aluminium monosulfide (R3m, #160) was studied in r²SCAN, where its calculated band gap equals 1.96 eV.
DyPt2Si2 (I4/mmm, #139) was studied in r2SCAN+rVV10 (remark: 4f levels left out), where its calculated band gap equals 0.00 eV.
CoGa3 (P42/mnm) was studied in phonons alone in r2SCAN, at 300 K, where its mean free path of electrons at 300 K in r2SCAN, with any correction for spin-orbit coupling equals 5.8 nm and its phonon-limited resistivity at 300 K equals 70.90 μΩ cm.
Within r²SCAN, the (010) surface of Ga2AlAsTe3 (Cm) is found to have an ionization energy of 5.67 eV.
The (131) surface of Zn3V2O8 (Cmce) was studied in r2SCAN+rVV10, where its ionization energy equals 7.61 eV.
CaIn4 (C2/m, #12) was studied in G0W0@r2SCAN, where its lifetime of electrons at 2 eV by G0W0 equals 10.5 fs, its inelastic mean free path of electrons at 2 eV by G0W0 equals 5.3 nm, its inelastic mean free path of electrons at 5 eV by G0W0 equals 0.8 nm, its lifetime of holes at 2 eV by G0W0 equals 9.7 fs and its inelastic mean free path of holes at 2 eV by G0W0 equals 5.6 nm.
anti-bixbyite trimagnesium dinitride was studied in Boltzmann equation in r2SCAN, where its share of the lattice thermal conductivity that is tunnelling between modes at 300 K by the Boltzmann equation in r2SCAN equals 7.22 %, its ratio of the best direction's lattice thermal conductivity to the worst's at 300 K by the Boltzmann equation in r2SCAN equals 1.00, its lattice thermal conductivity in r2SCAN at 300 K in the worst direction equals 14.5 W/(m K), its mean width of the phonons, as a share of their frequency, at 300 K by the Boltzmann equation in r2SCAN equals 1.07 % and its mean lattice thermal conductivity at 300 K by the Boltzmann equation in r2SCAN equals 14.47 W/(m K).
Within r²SCAN, Ga2NiSc (0 2 1) (Cmcm, #63) (spin polarisation off) is found to have a surface energy of 1.62 J/m2.
ZrNbTc (I4mm) was studied in phonons alone in r2SCAN, at 300 K, where its mean free path of electrons at 300 K in r2SCAN, with any correction for spin-orbit coupling equals 9.0 nm and its phonon-limited resistivity at 300 K equals 11.58 μΩ cm.
Within G0W0 with spin-orbit coupling, ZnCN2 (I-42d) is found to have a calculated band gap of 5.63 eV. Experimentally, it has a band gap of 4.32 eV (indirect gap).
Within r²SCAN, As2O9Pb2Ti (C2/c, #15) is found to have a calculated least direct gap of 2.71 eV.
F6MnNi (R-3, #148) was studied in Boltzmann equation in r2SCAN+U (remark: without scattering by spins), where its ratio of the best direction's lattice thermal conductivity to the worst's at 300 K by the Boltzmann equation in r2SCAN+U equals 1.39, its lattice thermal conductivity in its worst direction at 300 K by the Boltzmann equation in r2SCAN+U equals 8.35 W/(m K), its mean lattice thermal conductivity at 300 K by the Boltzmann equation in r2SCAN+U equals 9.44 W/(m K) and its mean lattice thermal conductivity in r2SCAN+U at 300 K in grains of 20 nm equals 4.1 W/(m K).
Bi6Ca5Cl12O8 (Immm, #71) was studied in AMSET without the carriers' screening of phonons (r2SCAN's bands fitted to HSE06's, with spin-orbit coupling), where its share of polar phonons in the pure crystal's scattering of electrons at 900 K equals 92 %, its ratio of the best axis's peak power factor with electrons at 900 K by AMSET to the worst axis's at that doping equals 1000, its peak power factor with electrons at 900 K by AMSET along the best axis equals 4.2 μW/(cm K²), its conductivity with 10¹⁹ electrons per cm³ at 900 K by AMSET equals 2 S/cm and its mobility with 10¹⁹ electrons per cm³ at 900 K by AMSET equals 1 cm²/(V s).
Within r2SCAN with the gap of HSE06, with independent particles, Mg3N4W (Pmn21, #31) is found to have a film's extinction coefficient k at 193 nm of 1.10 and a film's refractive index n at 193 nm of 2.59.
AgAl3As2Te2 (Fmm2) was studied in r²SCAN, where its net moment equals 0.00 μB/atom.
Within r²SCAN, wurtz-stannite CZSiS is found to have a lattice thermal conductivity in its best direction at 300 K by the Boltzmann equation in r2SCAN of 8.64 W/(m K).